Calculated properties

We ran DFT-r2SCAN on Hf₁₁Ru (space group Immm) (-2.4% (010) biaxial strain) and found that its volume is 21.0 Å³/atom.
We ran DFT-r2SCAN on NbPdSi (space group Pnma) (+2% (001) biaxial strain) and found that its longest distance from Pd to its first shell of neighbours is 2.550 Å and its strain normal to the (001) plane is -1.655 %.
We ran DFT-r2SCAN on D019 Fe₃Ge (space group P6₃/mmc) and found that its volume is 12.3 Å³/atom. Measurements on Fe3Ge (P63/mmc) find a volume of 12.21 Å³/atom (diffraction).
We ran DFT-PBEsol on thallium cadmium trifluoride (space group Pm-3m) and found that its onset of strong absorption (10 per μm) is 4.296 eV, its reflectance at 589 nm is 9.743 %, its refractive index at 589 nm is 1.908, its extinction coefficient at 589 nm is 0.000, its refractive index at 193 nm is 1.589 and its extinction coefficient at 193 nm is 1.094.
We ran DFT-PBEsol on YScAl₄N₆ (space group Pm) (uniaxially strained by -1.2% along [001]) and found that its hole mass (harmonic mean over directions) is 0.420 m_e, its energy relative to the unstrained cell is 2.139 meV/atom and its uniaxial stress, positive in tension is -5.578 GPa.
When Ag₂Te₂Se (space group C2/m) (-4.5% (001) biaxial strain) is calculated with DFT-HSE06, the density of states within about 0.2 eV of the Fermi level is 0.336 states/eV per atom.
We ran r2SCAN+D3(BJ) on fluorotribromomethane (space group Pnma) (at 1.5 GPa) and found that its volume is 23.2 Å³/atom.
We ran Vashishta (force field) on 21H-SiC (space group P3m1) (+1% biaxial strain in the (0001) plane) and found that its volume is 10.5 Å³/atom. As measured, unstrained SiC (R3m) has a volume of 10.33 Å³/atom (diffraction).
We ran r2SCAN+SOC on Ta₂W₂Co (space group I4/mmm) (remark: not the ground state) and found that its net magnetic moment is 0.35 μB/atom.
We ran MACE-MPA-0 (machine-learned potential) on Nb₈CuNi₃ (space group C2/m) and found that its shear modulus (Hill average) is 42.88 GPa, its Young's modulus (Hill average) is 119.2 GPa, its Poisson's ratio (Hill average) is 0.390, its longitudinal speed of sound in a polycrystal is 5.272 km/s, its transverse speed of sound in a polycrystal is 2.236 km/s and its elastic Debye temperature is 299.5 K.
When FeAu₅ (space group C2/m) is calculated with PET-OMat-S (machine-learned potential), the formation energy is 0.06 eV/atom.
We ran DD-r2SCANH on AgC5N6H3 (space group P21/c) and found that its computed smallest direct gap is 4.342 eV.
We ran DFT-HSE06 on La2RhIn4Pb2 (space group I4/mmm) and found that its formation energy is -0.66 eV/atom.
We ran DFT-PBEsol on BeCu₂GeS₄ (space group Fmm2) (remark: doubtful: it relaxed to a cell whose proportions differ from the given one's by over 8%) and found that its onset of strong absorption (10 per μm) is 1.878 eV, its reflectance at 589 nm is 26.90 %, its refractive index at 589 nm is 3.054, its extinction coefficient at 589 nm is 0.525, its refractive index at 193 nm is 2.535 and its extinction coefficient at 193 nm is 1.775.
We ran HSE06+BSE on disodium hexafluorotitanate (space group P-31m) (same cell size and shape as Ag₂TiF₆) and found that its binding energy of the lowest direct exciton is 4.253 eV, its energy of the lowest bright exciton is 3.893 eV and its refractive index at 589 nm with excitons is 1.532. Experiment gives unstrained Na2TiF6 (P321) a refractive index of 1.412 (at 589 nm, least principal value).
We ran rev-vdW-DF2 on Re3WTe2S2Se4 (space group Pm) and found that its density of states within about 0.4 eV of the Fermi level is 0.379 states/eV per atom.